DFT results

At the r2SCAN meta-GGA level, hexagonal Mn2V3O8 (P6_3mc) shows a magnetic moment per atom of 1.00 Bohr magnetons per atom.

At the WC level, orthorhombic Cs2MnSe2 (Ibam) (on the lattice of Cs2MnTe2) shows a magnetic moment per atom of 1.00 Bohr magnetons per atom.

At the DFT (PBEsol) level, tetragonal Mn5CdSe (P4/mmm) (+1.6% biaxial strain in the (001) plane, other dimensions held) shows a magnetic moment per atom of 0.00 Bohr magnetons per atom.

According to revPBE, rhombohedral nickel oxide (NiO) (R-3m) (-2.4% uniaxial strain along [0001]) has a magnetic moment per atom of 0.00 Bohr magnetons per atom.

At the revPBE level, orthorhombic RuIr2TaO8 (Cmm2) shows a magnetic moment per atom of 0.06 Bohr magnetons per atom.

According to r2SCAN meta-GGA, tetragonal Mn3Co3Pt2 (P4mm) (+2% biaxial strain in the (001) plane, other dimensions held) (remark: not the ground state) has a magnetic moment per atom of 2.30 Bohr magnetons per atom.

According to r2SCAN meta-GGA, triclinic VNbO2F3 (P-1) has a magnetic moment per atom of 0.00 Bohr magnetons per atom.

According to DFT (PBE), Ba2Ni2Cd (C2/c) has a magnetic moment per atom of 0.00 Bohr magnetons per atom.

At the DFT (PBEsol) level, monoclinic MnFe5Co (Cm) shows a magnetic moment per atom of 2.11 Bohr magnetons per atom.

According to WC, orthorhombic FePt3Ni2 (Pmmm) has a magnetic moment per atom of 0.91 Bohr magnetons per atom.

According to DFT (PBE), Fe2IrPt3Ni2 (Pmmm) has a magnetic moment per atom of 1.18 Bohr magnetons per atom.

According to r2SCAN meta-GGA, trigonal cobalt aluminide (CoAl) (P3m1) has a magnetic moment per atom of 0.77 Bohr magnetons per atom.

According to DFT (PBEsol), cubic Mg3VO4 (Pm-3m) has a magnetic moment per atom of 0.00 Bohr magnetons per atom.

At the r2SCAN meta-GGA level, NiAlF5 (C2/m) shows a magnetic moment per atom of 0.00 Bohr magnetons per atom.

According to DFT (PBE), hexagonal samarium monotelluride (SmTe) (P6_3/mmc) (started as wurtzite) has a magnetic moment per atom of 3.00 Bohr magnetons per atom.

According to HSE03, hexagonal Y3TiO6 (P-62m) has a magnetic moment per atom of 0.09 Bohr magnetons per atom.

According to DFT (PBEsol), rhombohedral RuCo (R-3m) has a magnetic moment per atom of 0.00 Bohr magnetons per atom.

According to DFT (PBEsol), trigonal EuCd2P2 (P-3m1) (at 6 GPa) has a magnetic moment per atom of 1.40 Bohr magnetons per atom. Measurements on EuCd2P2 (trigonal CaAl2Si2-type, P-3m1) at ambient pressure find a saturation moment per atom of 1.38 μB (1.8 K, magnetometry).

At the r2SCAN meta-GGA level, Zn2V2Ta2O9 (P-3c1) shows a magnetic moment per atom of 0.00 Bohr magnetons per atom.

At the DFT (PBE) level, rhombohedral IrCo (R-3m) (-2.25% biaxial strain in the (0001) plane) (remark: not the ground state) shows a magnetic moment per atom of 0.82 Bohr magnetons per atom.

At the DFT (PBEsol) level, rhombohedral InFeO3 (R-3c) shows a magnetic moment per atom of 0.49 Bohr magnetons per atom.

At the DFT (PBE) level, tetragonal Ru4CoPtNi2 (P4/mmm) shows a magnetic moment per atom of 0.34 Bohr magnetons per atom.

According to r2SCAN meta-GGA, cubic ReCoCuPb (F-43m) has a magnetic moment per atom of 0.76 Bohr magnetons per atom.

At the revTPSS level, monoclinic vanadium(III) oxyfluoride (VOF) (P2_1/c) shows a magnetic moment per atom of 0.67 Bohr magnetons per atom.

According to BLYP, cubic Cs2NiAuF6 (Fm-3m) has a magnetic moment per atom of 0.10 Bohr magnetons per atom.

At the DFT (PBEsol) level, a free-standing 2D crystal of MnFeTe2 (-1% uniaxial strain in its plane, at right angles to a shortest lattice vector) shows a magnetic moment per atom of 0.95 Bohr magnetons per atom.

At the DFT (PBEsol) level, orthorhombic iron monoboride (FeB) (Pnma) (-4.5% uniaxial strain along [100]) shows a magnetic moment per atom of 0.51 Bohr magnetons per atom. As measured, unstrained FeB (Pnma) has a saturation moment per atom of 0.56 μB (extrapolated to 0 K).

At the rev-vdW-DF2 level, orthorhombic Ni2OSCl2 (Pmm2) shows a magnetic moment per atom of 0.07 Bohr magnetons per atom.

At the r2SCAN meta-GGA level, rhombohedral Sr3CdIrO6 (R-3c) (+1.6% biaxial strain in the (0001) plane) shows a magnetic moment per atom of 0.09 Bohr magnetons per atom.

At the PW91 level, Pt3Fe (P4/mmm) (+3.6% biaxial strain in the (001) plane) shows a magnetic moment per atom of 0.00 Bohr magnetons per atom. Measurements on unstrained Fe0.25Pt0.75 (alloy, Fm-3m) find a saturation moment per atom of 0.94 μB (4.2 K, magnetization).

According to revPBE, MnIn2TiO6 (P-6m2) (-1% uniaxial strain along [11-20]) has a magnetic moment per atom of 0.39 Bohr magnetons per atom.

At the DFT (PBE) level, tetragonal VIr5Ag2B2 (P4/mbm) shows a magnetic moment per atom of 0.00 Bohr magnetons per atom.